Calculations on CaBi3O13P3 in P21/m, no. 11 with r²SCAN shifted to the HSE06 gap+SOC yield a direct-transition absorption onset at α = 1 × 10⁴ cm⁻¹ of 3.54 eV, a calculated blueshift of the absorption onset from the bandgap of 0.65 eV, a direct-transition absorption onset at α = 10 × 10⁴ cm⁻¹ of 4.03 eV, a direct optical absorption coefficient α at λ = 589 nm of 0.00 per μm and an ideal solar conversion efficiency of a 0.5 micron thick PV cell without phonon-assisted absorption of 2.5 %.
With DFT-r2SCAN, we obtain for ZnAuPdMn in I-4m2, no. 119 an electronic density of states at the Fermi level N(EF) of 0.30 per eV per atom.
With DFT-HSE06, we obtain for ZnSmPO in R-3m, no. 166 (remark: 4f levels left out) a calculated band gap of 2.03 eV.
With r²SCAN+rVV10, we obtain for GaCs3As2 in P21/c, no. 14 a formation energy relative to the convex hull of 0.0 meV/atom, an atomisation energy per atom of 2.57 eV atom⁻¹ and a ρ_calc of 4.35 g/cm^3.
Calculations on AuAg3Hf4 in P4mm, no. 99 with DFT-r2SCAN yield a ΔHf of -0.23 eV atom⁻¹.
Calculations on Sr3OS2 in P-3m1, no. 164 with r²SCAN shifted to the HSE06 gap yield a n∞ of 2.03, an electronic part of the relative permittivity (εel) of 4.12, an optical constant n at 589 nm of 2.10, a Δn (long-wavelength limit) of 0.025, a refractive-index anisotropy at 589 nm of 0.027 and a Vd of 20.
With r²SCAN+rVV10, we obtain for Na2FrPS4 in I-42m, no. 121 a mean net atomic charge of Fr from Bader analysis of 0.80 e, a mean net atomic charge of Na from Bader analysis of 0.86 e, a mean net atomic charge of P from Bader analysis of 1.61 e and a mean net atomic charge of S from Bader analysis of -1.03 e.
Calculations on K3Al2As3O12 in Pna21, no. 33 with DFT-r2SCAN yield a mean atomic volume of 16.8 Å^3/atom. Experimentally, it has a volume of 16.60 Å³/atom (100 K, diffraction).
Calculations on InZnP in R-3m, no. 166 with DFT-r2SCAN yield a dNN(Zn–P) of 2.42 Å and a dNN(In–P) of 2.92 Å.
With DFT-r2SCAN, we obtain for Zn5MgSc6 in Immm, no. 71 a perceptual lightness L* of 76, an a* of 0.00, a CIE b* of 1 and a C* of 1.
With r²SCAN+U+rVV10, we obtain for Fe2NaRbBr8 in C2/m, no. 12 an average spin moment per Fe atom including induced moments of 5 Bohr magnetons.
With DFT-r2SCAN, we obtain for Sn3GaPd4La2 in P-4m2, no. 115 a Sn 5p electron count per atom (filled states) of 2.7 and an occupied Sn 5p band centre relative to EF of -2.75 eV.
With r²SCAN+SOC, we obtain for C6H7IN2S in P-1, no. 2 a valence-band spin-splitting energy of 0.00 meV, a valence-band spin-splitting coefficient α of 0.00 eV Å, an energy separation of the spin-split conduction bands of 0.00 meV and a coefficient α of the linear-in-k spin splitting in the conduction band of 0.00 eV Å.
With DFT-r2SCAN, we obtain for Zn2Au6Cr in P-1, no. 2 a mean atomic volume of 16.5 Å^3/atom.
With DFT-r2SCAN, we obtain for Au2Ag2CaBa in P-3m1, no. 164 a ΔHf of -0.57 eV atom⁻¹.
With DFT-r2SCAN, we obtain for ScSrB12 in P4/mmm, no. 123 a reflectance at a wavelength of 450 nm of 32 %, a reflectance at a wavelength of 550 nm of 32 %, a reflectance at a wavelength of 633 nm of 30 % and a reflectance at a wavelength of 650 nm of 29 %.
Calculations on LaYPdCu in Amm2 with DFT-r2SCAN yield an average Bader volume per La atom of 23.7 Å³, an average Bader volume per Y atom of 18.1 Å³, an average Bader volume per Pd atom of 28.5 Å³ and an average Bader volume per Cu atom of 24.7 Å³.
With DFT-r2SCAN, we obtain for YAgAl2 in Cmcm an interband imaginary permittivity ε″ at 0.5 eV of 16, an interband imaginary permittivity ε″ at 0.75 eV of 35, an interband imaginary permittivity ε″ at 1 eV of 33, an interband imaginary permittivity ε″ at 1.25 eV of 24, an interband imaginary permittivity ε″ at 1.5 eV of 23 and an interband imaginary permittivity ε″ at 2 eV of 26.
With DFT-r2SCAN, we obtain for LaNi8P5 in Pmmn an average Bader volume per La atom of 19.8 Å³, an average Bader volume per Ni atom of 10.5 Å³ and an average Bader volume per P atom of 14.5 Å³.
Calculations on AgZnF5 in P-1 with DFT-r2SCAN yield an Ag 4d electron count per atom (filled states) of 8.9, an occupied Ag 4d band center relative to the valence band maximum of -3.64 eV, a Zn 3d electron count per atom (filled states) of 9.9, an occupied Zn 3d band center relative to the valence band maximum of -3.56 eV, a F 2p electron count per atom (filled states) of 5.6 and an occupied F 2p band center relative to the valence band maximum of -2.90 eV.
Calculations on PtCuBa3O6 in C2/c, no. 15 with DFT-r2SCAN yield a me* (DOS) of 11 m0, an effective DOS Nc (T = 300 K) of 9.5e+20 cm⁻³, an energy offset of the next same-spin conduction band of 1.27 eV, a hole effective mass mh* of 4.1 m0, a valence-band density-of-states effective mass of 8.6 m0 and an effective density of states in the valence band at room temperature of 6.4e+20 cm⁻³.
Calculations on C22H28I2N4Ni in P-1, no. 2 with r²SCAN+rVV10 shifted to the HSE06 gap yield a refractive index at 589 nm in a direction 34° from the b axis of 1.69, an index of refraction at 52° to the a-axis for a wavelength of 589 nm of 1.78 and a refractive index n for 589 nm light polarised at 35° to the c axis of 1.88.
With DFT-r2SCAN, we obtain for the 237Np Mössbauer spectrum of NpHgLiO5 in C2/c, no. 15 a Np IS vs. NpAl2 of -80 mm/s, a Mössbauer quadrupole coupling of neptunium of 228.34 mm/s, a Vzz(Np) of 117 ×10²¹ V/m² and an EFG asymmetry parameter η at the Np site of 0.12.
With r²SCAN+rVV10, we obtain for C8H14O2N2 in P-1, no. 2 a conduction-band effective mass of 5.60 m0.